DFT (LDA) gives α-quartz silicon dioxide in No. 154 (+1.2% biaxial strain parallel to (0001)) a calculated Eg^dir of 5.735 eV. In experiments on unstrained SiO2 (P42/mnm), the optical gap is 8.75 eV (single crystal, 290 K, optical absorption threshold).
DFT (PBE) gives the lithium silver fluoride LiAgF2 in No. 166 a calculated Eg^dir of 3.047 eV.
PET-OMAD-S (machine-learned potential) gives the Ta-Cu compound TaCu in No. 221 (remark: without LO-TO splitting) a highest optical phonon frequency at Γ of 165 cm^-1.
rigid-ion Morse (force field) predicts that the barium zirconium titanium oxide Ba3ZrTi2O9 in No. 123 (+3% biaxial strain parallel to (100)) has a strain energy of 21.35 meV atom⁻¹ and a mean in-plane normal stress in the tension-positive convention of 7.942 GPa.